Calculated properties

C1b MnPtSb
functional: DFT (PBE)
density of states within about 0.2 eV of the Fermi energy: 0.304 states/eV per atom
avg. Fermi velocity v_F: 7.070 10⁵ m/s
spin polarisation near the Fermi level: 65.65 %
largest single-site spin moment (m_max): 3.875 Bohr magnetons
measured: ordered moment 4.02 μB (for Mn, the spin part alone, by x-ray magnetic circular dichroism)

ordered PdGe0.5Si0.5 (space group Pmn2_1), (100) surface plane, 5.2 Å film
functional: DFT (PBE)
density of states within about 0.2 eV of the Fermi energy: 0.380 states/eV per atom

β-SrSi2 (space group I41/amd), (100) surface, 8.8 Å film
functional: optB88-vdW
remark: doubtful
density of states within about 0.2 eV of the Fermi energy: 0.460 states/eV per atom

TiS (titanium monosulphide), (10-10) surface slab, about 8 Å thick, with Te for the outermost S
functional: DFT-LDA
density of states within about 0.2 eV of the Fermi energy: 1.434 states/eV per atom
largest single-site spin moment (m_max): 0.000 Bohr magnetons

Nb2CrFe (space group P4/mmm), (110) surface, 6.5 Å film
functional: DFT (PBEsol)
density of states within about 0.2 eV of the Fermi energy: 0.966 states/eV per atom
spin polarisation near the Fermi level: -36.33 %
largest single-site spin moment (m_max): 1.425 Bohr magnetons

AuLiGa (space group F-43m), (110) surface, 14.9 Å film
functional: DFT (PBEsol)
density of states within about 0.2 eV of the Fermi energy: 0.425 states/eV per atom

CaAg2P2 (space group I4/mmm)
functional: DFT-LDA
density of states within about 0.2 eV of the Fermi energy: 0.380 states/eV per atom

C40 NbSi2 (space group P6222), (0001) surface, 6.6 Å film
functional: r2SCAN meta-GGA
density of states within about 0.2 eV of the Fermi energy: 0.849 states/eV per atom

Pt3Au2Ag (space group Amm2), (010) surface plane, 4.2 Å film
functional: BLYP
density of states within about 0.2 eV of the Fermi energy: 1.139 states/eV per atom

Ni2B (dinickel boride) (space group I4/mcm)
functional: DFT (PBEsol)
density of states within about 0.2 eV of the Fermi energy: 0.636 states/eV per atom

PdSe2 (palladium diselenide) (space group Pa-3), (010) surface plane, 12.5 Å film
functional: DFT (PBEsol)
density of states within about 0.2 eV of the Fermi energy: 0.462 states/eV per atom

TiCoSi (space group P-62m)
functional: DFT-LDA
density of states within about 0.2 eV of the Fermi energy: 0.767 states/eV per atom

D019 Ni3Sn, (0001) surface plane, 6.3 Å film
functional: DFT (PBE)
remark: doubtful
density of states within about 0.2 eV of the Fermi energy: 1.036 states/eV per atom

TiSi (titanium monosilicide) (space group P6_3/mmc), (10-10) surface plane, 8.9 Å film
functional: DFT (PBE)
density of states within about 0.2 eV of the Fermi energy: 0.612 states/eV per atom

fluorite-type lanthanum dihydride (space group Fm-3m), (110) surface plane, 5.9 Å film
functional: DFT-LDA
density of states within about 0.2 eV of the Fermi energy: 0.404 states/eV per atom

Ni3Sb (space group Pmmn)
functional: vdW-DF2
density of states within about 0.2 eV of the Fermi energy: 0.780 states/eV per atom

PtNiGe2 (space group P2_1/c), (010) surface plane, 5.9 Å film
functional: DFT (PBEsol)
density of states within about 0.2 eV of the Fermi energy: 0.390 states/eV per atom

Au2InGa2 (space group P6_3/mmc)
functional: DFT (PBEsol)
density of states within about 0.2 eV of the Fermi energy: 0.366 states/eV per atom

ordered W0.8Mo0.2 (space group C2/m), (100) surface plane, 12.9 Å film
functional: DFT (PBEsol)
density of states within about 0.2 eV of the Fermi energy: 0.724 states/eV per atom

Ba2AgAuBi2 (space group P-6m2)
functional: DFT (PBEsol)
remark: doubtful
density of states within about 0.2 eV of the Fermi energy: 0.045 states/eV per atom

KHg2, (110) surface slab, about 9 Å thick, with Zn for the outermost Hg
functional: DFT (PBEsol)
remark: doubtful
density of states within about 0.2 eV of the Fermi energy: 0.390 states/eV per atom

SrCaPBr, (110) surface slab, about 9 Å thick (on the ordered crystal's own axes), with Cd for the outermost Ca
functional: DFT (PBE)
density of states within about 0.2 eV of the Fermi energy: 0.332 states/eV per atom

C54 TiSi2 (space group Fddd), (001) surface, 4.2 Å film
functional: DFT (PBE)
density of states within about 0.2 eV of the Fermi energy: 0.749 states/eV per atom

ordered W0.25Mo0.75 (space group R-3m), (0001) surface plane, 5.4 Å film
functional: rSCAN
density of states within about 0.2 eV of the Fermi energy: 1.069 states/eV per atom